First-principles data

monoclinic LiBaInSb2 [#10], no spin by DFT-r2SCAN → volume 32 Å³/atom
orthorhombic NaBi(CO3)2 [#23] by DFT-r2SCAN → volume 17 Å³/atom
orthorhombic UCoB2 [#62] by DFT-r2SCAN → volume 11 Å³/atom
rhombohedral Li5BiS4 [#166] by DFT-r2SCAN → volume 18 Å³/atom
tetragonal PbBiO2F [#129] by DFT-r2SCAN → volume 18 Å³/atom
monoclinic Na2Sn3Br8 [#12] by r2SCAN+rVV10 → volume 32 Å³/atom
monoclinic BiSn2Se2I3 [#14] by r2SCAN+rVV10 → volume 34 Å³/atom
monoclinic FrIF [#14] by r2SCAN+rVV10 → volume 34 Å³/atom
FeSbAs [P2/m] by DFT-r2SCAN → volume 19 Å³/atom
orthorhombic Cu2MgO3 [#59] by DFT-PBE → volume 10 Å³/atom [measured: volume = 9.94 Å³/atom (diffraction)]
MnRu2O6 [P-31m] by r2SCAN+U → volume 11 Å³/atom
monoclinic ordered RbAlSe1.5S0.5 [#5] by HSEsol → volume 28 Å³/atom
orthorhombic HgNiMn2Se4 [#31] by DFT-r2SCAN → volume 25 Å³/atom
tetragonal KRh4Zn2P2 [#123] by DFT-r2SCAN → volume 17 Å³/atom
tetragonal Ba4Bi2Te [#122], no spin by DFT-r2SCAN → volume 43 Å³/atom
monoclinic LuHfTaO6 [#15] by DFT-HSE06 → volume 12 Å³/atom